Computed values

[RS-DDH] CsZn2BO3Cl2 (space group R32), -1.5% biaxial strain in the (0001) plane, other dimensions held: computed VBM–CBM gap = 7.69 eV
[HSE] MgScCu2 (space group #225), +1% biaxial strain in the (111) plane: computed VBM–CBM gap = 0.00 eV
[TPSSh] BeZn3Se2STe (space group #8): computed VBM–CBM gap = 2.19 eV
[SCAN+rVV10] CsNaCdS2 (space group I-4m2): computed VBM–CBM gap = 2.18 eV
[GAM] Hg4ZnS4Te (space group #44), on the lattice of Cd4ZnS4Te: computed VBM–CBM gap = 0.00 eV
[r²SCAN+SOC] NaHgI3 (space group #12): computed VBM–CBM gap = 1.66 eV
[HSEsol] MgZn3S2Se2 (space group #160): computed VBM–CBM gap = 0.44 eV
[HSE] GaAl3N4 (space group #115): computed VBM–CBM gap = 4.48 eV; vs experimental value: GaAl3N4 (alloy, P63mc): band gap 5.2 eV (film, doped, 295 K, photoluminescence)